Calculated properties

Calculations on the (10-10) facet of TiSe (titanium(II) selenide) in P63/mmc (11.6 Å film) with r2SCAN yield a density of states within about 0.2 eV of the Fermi level of 0.847 states/eV per atom.
With PBE, we obtain for FeGa3 in P42/mnm a lattice constant a of 6.281 Å and a lattice constant c of 6.581 Å. In experiments on FeGa3 (P42/mnm), a = 6.266, c = 6.559 Å (Guinier X-ray powder diffraction).
With PBE, we obtain for substitutional carbon on the nitrogen site (site 2 of 4) in BaCa3Zn2N4 in Amm2 (1 in 12) (remark: doubtful: the moment doesn't fit the electron count, so bands are partly filled on this k-mesh) a net spin moment of the cell of 0.831 μB and a largest spin moment on one atom of 0.160 μB.
With SevenNet-l3i5 (machine-learned potential), we obtain for ScAlO3 (scandium orthoaluminate) in R3c a volume of 10.0 Å³ per atom. Experiment gives ScAlO3 (Pnma) a volume of 9.30 Å³/atom (293 K, diffraction).
Calculations on a neutral O vacancy (site 2 of 2) in Mg2SnGeO6 in R3 (40-atom cell, from the pure elements) with PBE+D3(BJ) (remark: doubtful: it includes the strain energy of another functional's geometry) yield a defect formation energy of 4.85 eV.
Calculations on a neutral germanium monovacancy in RuGe in Pm-3m (32-atom cell) with BLYP yield a computed gap between filled and empty levels of 0.000 eV.
Calculations on substitutional bismuth on the cadmium site in CdZnTe2 in P3m1 (1 in 9) with PBE (remark: doubtful) yield a net spin moment of the cell of 0.498 μB and a largest spin moment on one atom of 0.107 μB.
Calculations on a neutral magnesium monovacancy in MgZnO2 in R3m (28-atom cell, from the pure elements) with r2SCAN (remark: doubtful: it includes the strain energy of another functional's geometry) yield a defect formation energy of 8.96 eV.